{"compound": "ZnTc₂Zr₃", "space_group": "P3̄m1", "method": "r²SCAN", "cell volume per atom [Å^3/atom]": 17.9}
{"compound": "V₃NaO₇", "space_group": "Pnma", "method": "HSE", "theoretical energy gap [eV]": 1.56}
{"compound": "CuCoLa₃", "space_group": "P1̄", "system": "(011̄)-oriented surface, no spin", "method": "r²SCAN", "E_surf [J/m²]": 0.76}
{"compound": "rock-salt YAs", "space_group": "Fm-3m", "measured": "density 5.59 g/cm³ (298 K), cohesive energy 1043 kJ/mol (heats of formation)", "method": "r2SCAN+rVV10", "mass density [g/cm3]": 5.56, "decomposition energy ΔEd (compound minus competing phases) [meV per atom]": -294, "E_coh [eV/atom]": 5.54, "electronic density of states at the Fermi level N(EF) [per eV per atom]": 0.08}
{"compound": "Sr3CaS4", "space_group": "Cmmm", "method": "HSE", "theoretical Eg (direct) [eV]": 3.41}
{"compound": "TiVC", "space_group": "I-42d", "method": "r²SCAN", "modulus of elasticity in shear [GPa]": 113, "Young modulus [GPa]": 288}
{"compound": "AlB2-type yttrium diboride", "method": "r²SCAN", "critical strain at the ideal tensile strength [%]": 28, "ideal tensile strength along the c axis [GPa]": 37.6}
{"compound": "SiAsSe", "space_group": "C2/m", "method": "AFQMC on cohesion (with the RPA's size correction)", "auxiliary-field QMC cohesive energy E_coh [eV/atom]": 3.724, "relative correlation contribution to the cohesive energy [%]": 52}
{"compound": "Ca₃P₁₄", "space_group": "P2₁/c", "method": "diffusion Monte Carlo on cohesion (with LDA's fixed nodes, against r2SCAN)", "cohesive energy correction ΔE_coh from diffusion quantum Monte Carlo [eV/atom]": -0.11}
{"compound": "Al2CO", "space_group": "R-3m", "method": "r²SCAN", "net magnetization [μ_B/atom]": 0.00}
{"compound": "raspite (PWO)", "space_group": "P2₁/c", "measured": "PbWO4 (stolzite, I41/a): formation enthalpy -268.1 kcal/mol", "method": "r2SCAN+U", "formation energy from the elements [eV/atom]": -2.02}
{"compound": "Rh₃Cr", "space_group": "Pm3̄m", "method": "r²SCAN", "maximum on-site magnetic moment [μ_B]": 2.85, "magnetization [T]": 0.00, "Fermi-level spin polarization magnitude [%]": 0.00, "energy of the lowest non-ferromagnetic order relative to the ferromagnetic state [meV per magnetic atom]": -41}
{"compound": "CaO₃", "space_group": "P4̄2₁m", "method": "HSE", "cell volume per atom [Å^3/atom]": 10.9}
{"compound": "In₃LaS₆", "space_group": "P2₁/m", "method": "HSE", "theoretical energy gap [eV]": 1.92}
{"compound": "Zr5TiN6", "space_group": "C2/m", "system": "(131) surface", "method": "r²SCAN", "electron work function [eV]": 2.20}
{"compound": "NiVSi", "space_group": "Pnma", "system": "double counting: fixed, bands: r2scan, kelvin: 600", "method": "r2SCAN+DMFT at 600 K with a fixed double counting", "DMFT magnetic-ion character of the band-edge states (lesser of the two edge values, 0 if there is no gap or a broad band defines it) [%]": 0.00}
{"compound": "VZr₂NaF₁₁", "space_group": "C2/m", "method": "r2SCAN+U", "cell volume per atom [Å^3/atom]": 14.5}
{"compound": "Mn₄PrLaSi₄", "space_group": "P4/mmm", "method": "r²SCAN", "K0 [GPa]": 87}
{"compound": "Ag₄LiF₇", "space_group": "P1", "method": "TASK", "theoretical min. direct gap minus Eg (TASK mGGA) [eV]": 0.08}
{"compound": "matlockite-type barium chloride fluoride", "method": "r²SCAN", "modulus of elasticity in shear [GPa]": 21, "Young modulus [GPa]": 54}
{"compound": "Co₂HfSi₂", "space_group": "I4/mmm", "method": "r²SCAN", "theoretical energy gap [eV]": 0.00}
{"compound": "PtV₂N", "space_group": "P6₃/mmc", "method": "r2SCAN+DMFT at 600 K with a fixed double counting, paramagnetic", "Eg (DMFT, paramagnetic) [eV]": 0.0, "DMFT mass enhancement 1/Z": 1.20, "γ_DMFT per f.u. [mJ/(mol K²)]": 7.5, "largest single-axis instantaneous local moment from dynamical mean-field theory [μ_B]": 1.79, "largest PM-state long-lived site magnetic moment along one axis calculated with DMFT [μ_B]": 0.13}
{"compound": "Sr5Sn3", "space_group": "I4/mcm", "measured": "volume 36.60 Å³/atom (diffraction)", "method": "r²SCAN", "cell volume per atom [Å^3/atom]": 38.1}
{"compound": "MgLiSbO₄", "space_group": "P4₁22", "method": "r2SCAN+rVV10", "K0 [GPa]": 106}
{"compound": "BaLu2O4", "space_group": "Pnma", "system": "(001) surface", "method": "r2SCAN+rVV10", "E_surf [J/m²]": 1.19}
{"compound": "Co₈N", "space_group": "Fm3̄m", "system": "(331)-oriented surface", "method": "r²SCAN", "E_surf [J/m²]": 2.29}
{"compound": "Au₈Rh", "space_group": "I4/mmm", "system": "(100)-oriented surface", "method": "r²SCAN", "electron work function [eV]": 5.07}
{"compound": "Zr₅S₂", "space_group": "C2/c", "system": "(311)-oriented surface", "method": "r²SCAN", "E_surf [J/m²]": 1.54}
{"compound": "Sc5Se2", "space_group": "C2/c", "system": "(110) surface", "method": "r²SCAN", "E_surf [J/m²]": 1.02}
{"compound": "antifluorite Li2S", "space_group": "Fm-3m", "system": "(111) surface", "method": "r2SCAN+rVV10", "ionization potential [eV]": 4.81}
{"compound": "Ga₂Fe₅Si", "space_group": "I4/mmm", "method": "r²SCAN", "net magnetization [μ_B/atom]": 0.00}
{"compound": "Ta₂TiC₃", "space_group": "P3̄m1", "method": "r2SCAN with the coupling to phonons", "Sommerfeld constant γ from r2SCAN [mJ/(mol K²)]": 6.95}